Computed values

Mg3Cd3S2Te4 (#6)
functional: LDA
theoretical direct band gap: 0.628 eV

FeIrHfB2 (#119)
functional: r²SCAN+rVV10
ΔHf: -0.55 eV/atom

CuAg2NTe4 (#82)
functional: optB86b-vdW
DOS near EF (about ±0.2 eV): 0.391 states/eV per atom

GaHg2CuSe4 (#40)
functional: PBEsol
E − E(I-4 ordering): 9.593 meV atom⁻¹

Co2FeAl (Fm-3m), +1.6% biaxial strain in the (110) plane
functional: PET-OMat-S (machine-learned potential)
V/N: 11.8 Å³/atom

ScBi2Se4 (R-3m)
functional: GFN1-xTB (tight binding)
remark: doubtful: it relaxed to a cell whose proportions differ from the given one's by over 8%
Voigt–Reuss–Hill shear modulus: 15.61 GPa
VRH-averaged elastic modulus E: 41.49 GPa
stiffness matrix element C11: 79.84 GPa
stiffness matrix element C12: 34.30 GPa
stiffness matrix element C13: 26.03 GPa
stiffness matrix element C33: 47.79 GPa

AlHgCuSe3 (#8)
functional: r2SCAN
V/N: 24.0 Å³/atom

InSbTe2 (#12)
functional: PET-MAD-S 1.6 (machine-learned potential)
remark: without LO-TO splitting
ω_max(Γ): 169 cm⁻¹

AlMn (#123), -1.5% uniaxial strain along [110]
functional: PBEsol+DMFT
maximum long-time d-shell magnetic moment in the paramagnetic phase: 2.256 Bohr magnetons
highest instantaneous on-site magnetic moment of the d electrons: 2.754 Bohr magnetons

RuAg7 (I4/mmm)
functional: HISS
theoretical bandgap: 0.00 eV

AgCoLa2Mg (#123)
functional: PBEsol+DMFT
maximum long-time d-shell magnetic moment in the paramagnetic phase: 0.069 Bohr magnetons
highest instantaneous on-site magnetic moment of the d electrons: 1.332 Bohr magnetons
quasiparticle mass enhancement: 1.054

InPd5Zr (#123)
functional: PBEsol
bulk modulus B0: 152 GPa

Ni15Pt (#187)
functional: HSE06
remark: doubtful: it includes the strain energy of another functional's geometry
ΔHf: -0.08 eV/atom

VNb2TaN4 (#25), +3% biaxial strain in the (001) plane
functional: r2SCAN
elastic strain energy: 41.62 meV atom⁻¹
average in-plane stress (tensile positive): 20.92 GPa

SnCoIrCr (#216)
functional: SevenNet-0 (machine-learned potential)
remark: without LO-TO splitting
ω_max(Γ): 165 cm⁻¹

Au2MnSiSe4 (I-42m)
functional: r2SCAN
net magnetization: 0.62 Bohr magnetons per atom

CdSr2PtO5 (Immm)
functional: r2SCAN
ΔHf: -1.70 eV/atom

Sn4Au3Ba2As (#115)
functional: PBEsol
frequency of the lowest Γ-point optical mode (negative values denote imaginary frequencies): 36.07 cm⁻¹

In2Al3N5 (C2/m)
functional: vdW-DF3-opt1
theoretical direct band gap: 2.087 eV

Ag2BaSiSe2Te2 (#42), +2% uniaxial strain along [001]
functional: PBEsol
elastic strain energy: 0.723 meV atom⁻¹
σ (uniaxial, tension positive): 0.429 GPa

Ta3SiC (#63)
functional: PBEsol
unit-cell parameter a: 3.290 angstrom
cell length b: 10.37 angstrom
c-axis lattice parameter: 8.196 angstrom
theoretical density: 13.84 g/cm^3
average nearest-neighbor distance: 2.249 angstrom

SnSe2 (R-3m), +3% uniaxial strain along [11-20], other dimensions held
functional: HSE03
theoretical direct band gap: 1.217 eV
expt.: unstrained SnSe2 (CdI2 type (C6), P-3m1): smallest direct gap 1.62 eV (direct transition, optical absorption)

SnLa2CaO6 (#148)
functional: LDA
electron band mass: 0.61 m₀

L12 FePt3 (Pm-3m), -0.8% biaxial strain in the (001) plane
functional: LDA
remark: not the ground state
V/N: 13.9 Å³/atom
expt.: unstrained FePt3 (Pm-3m): volume 14.42 Å³/atom (diffraction)

SnCs2F2Br2Cl2 (#69)
functional: BLYP
theoretical bandgap: 2.80 eV

Ni14PtFe (#38), -2.25% biaxial strain in the (100) plane
functional: r2SCAN
DOS near EF (about ±0.4 eV): 1.028 states/eV per atom
spin polarization around the Fermi energy: -73.38 %
max. atomic spin moment ms: 3.147 Bohr magnetons
elastic strain energy: 17.20 meV atom⁻¹
average in-plane stress (tensile positive): -11.55 GPa

Nb3Mo2Cu (P4/mmm)
functional: HISS
theoretical bandgap: 0.00 eV

CrFe3PtNi (Pmm2), at 2.5 GPa
functional: r2SCAN
remark: doubtful
DOS near EF (about ±0.2 eV): 0.510 states/eV per atom
spin polarization around the Fermi energy: -23.84 %
max. atomic spin moment ms: 2.979 Bohr magnetons

Be4NaAs3 (#166)
functional: SCAN+rVV10
electron band mass: 0.31 m₀

Sn2In3Ni4Sb (#156), -1.2% biaxial strain in the (0001) plane
functional: r2SCAN
unit-cell parameter a: 4.059 angstrom
c-axis lattice parameter: 12.91 angstrom
theoretical density: 8.455 g/cm^3
average nearest-neighbor distance: 2.552 angstrom
minimum first-shell coordination distance d_min of Sb: 2.629 angstrom
longest Sb–neighbour distance in the first coordination sphere: 2.660 angstrom

Al2NbZr3C2 (#156), +2% biaxial strain in the (0001) plane, other dimensions held
functional: HSE06
theoretical bandgap: 0.00 eV

InRhRuHf (#215), -1.5% biaxial strain in the (111) plane
functional: r2SCAN
theoretical bandgap: 0.00 eV